DFT results

Co2Ir3Al4 (Pmmm) was studied in PET-OMat-S (machine-learned potential), where its volume equals 16.6 Å³ per atom.
Fe2PdB2 (P4/mbm) was studied in SevenNet-0 (machine-learned potential) (remark: doubtful: it relaxed to a cell whose proportions differ from the given one's by over 8%), where its volume equals 9.9 Å³ per atom.
C14H10Br2 (P21/c) (at 1 GPa) was studied in MACE-MPA-0+D3(BJ) (machine-learned potential) (remark: doubtful: it relaxed to a cell whose proportions differ from the given one's by over 8%), where its volume equals 11.0 Å³ per atom. As measured, C14H10Br2 (P21/c) at ambient pressure has a volume of 11.83 Å³/atom (293 K, diffraction).
Within PBEsol, monoclinic tristrontium tungstate (Sr₃WO₆) (C2/m) (biaxial ε∥ = +2%, (010) plane) is found to have a volume of 15.1 Å³ per atom.
rhombohedral CS₁₄ (R3̄m) (under an applied pressure of 2 GPa) was studied in HSE06+D3, where its volume equals 23.3 Å³ per atom. Experiment gives CS14 (R-3m) at ambient pressure a volume of 25.30 Å³/atom (diffraction).
Within r²SCAN, hexagonal Y₆PdIn₂ (P6̄2m) is found to have a volume of 28.3 Å³ per atom.
tetragonal ZrNi₂As₂ (I4/mmm) was studied in AM05, where its volume equals 14.6 Å³ per atom.
Within MACE-MPA-0 (machine-learned potential), orthorhombic Zr₂Te (Cmcm) (biaxial ε∥ = -3%, (010) plane) is found to have a volume of 21.3 Å³ per atom.
tetragonal Zr₂RuPt₃Si₄ (P4̄m2) (under an applied pressure of 10 GPa) was studied in PET-OMAD-S (machine-learned potential), where its volume equals 15.0 Å³ per atom.
Within MACE-MPA-0 (machine-learned potential), rhombohedral CoNiGe₂Si₂ (R3m) (under an applied pressure of 7.5 GPa) is found to have a volume of 13.7 Å³ per atom.
rhombohedral AgSbSeS (R3m) was studied in r2SCAN+D4, where its volume equals 22.2 Å³ per atom.
Within rigid-ion Morse (force field), tetragonal ordered Ba₀.₈Sr₀.₂O (I4/m) is found to have a volume of 20.0 Å³ per atom.